Computed values

compound	space group	case	functional	remark	result	experimental value
γ-TiCu	P4/nmm	-	PBE	-	lattice parameter a 3.123 Å; c lattice constant 5.926 Å; ρ 6.402 g/cm3; ⟨dNN⟩ 2.606 Å; minimum atomic pair distance r_min 2.568 Å	a = 3.12, c = 5.92 Å (B11); TiCu (amorphous): density 6.25 g/cm³
orthorhombic PtSi(010) slab	Pnma	thickness t = 7.3 Å	r²SCAN+rVV10	-	density of states N(E) averaged over approximately EF ± 0.2 eV 0.373 states/eV per atom	-
monoclinic Mg16In2Al3Sn3	C2	closely spaced dopants	PET-MAD-S 1.6 (machine-learned potential)	-	pair interaction energy E_int (negative values indicate attraction) 0.085 eV	-
Cs2SnF6	P-3m1	(11-20) surface, 6.3 Å film	PET-MAD-S 1.6 (machine-learned potential)	-	γ_surf 0.34 J m-2	-
fcc Ti(110) slab	-	thickness t = 5.7 Å	WC	-	γ_surf 2.25 J m-2	Ti (phase not stated): mean surface energy 1.69 J/m² (solid-vapor, at the melting point)
cubic PbTe	Fm-3m	-	LDA	-	V/N 32.5 Å³/atom	volume 33.36 Å³/atom (120 K, diffraction)
Hf2ZrSnSe8	-	atomically thin sheet	PBEsol	doubtful: the cell and its end members may not have kept one structure	enthalpy of mixing from the two-dimensional end members Hf3ZrSe8 and ZrSn3Se8 of the same structure type 22.77 meV atom⁻¹	-
rhombohedral ordered Ga0.5Al0.5Sb	R3m	-	SevenNet-0 (machine-learned potential)	-	V/N 30.2 Å³/atom	-
monoclinic Ta3ReS4Te4	Pm	-	PBE+D3(BJ)	-	ΔEf -0.68 eV atom⁻¹	-
tetragonal YTaGa6(100) slab	I4mm	thickness t = 4.0 Å	PBE	doubtful: the cells may differ in a second way, such as a distortion that only some of them made, so their differences needn't come from the stated change	WF 3.82 eV	-
smithsonite (ZnCO3)	R-3c	-	PBEsol+D3(BJ)	-	calculated E_gap 3.78 eV	-
Ge2Sb2Se5	P-3m1	sheet, 2 layers	HSE06@PBE	-	calculated Eg (direct) 0.535 eV	-
L12 Pd3Sn(111) slab	Pm-3m	thickness t = 11.5 Å	LDA	-	calculated E_gap 0.00 eV	-
cubic ScB12(001) slab	-	thickness t = 11.1 Å	PBEsol	-	⟨dNN⟩ 1.741 Å; geometric slab thickness excluding atomic radii 9.729 Å; minimum atomic pair distance r_min 1.632 Å	-
monoclinic ordered Hf0.5Ti0.5O2	P21/m	-	PBE	-	minimum atomic pair distance r_min 1.751 Å	-
TiMoSi4	F222	(110) surface, 6.1 Å film	PBEsol	-	WF 4.15 eV	-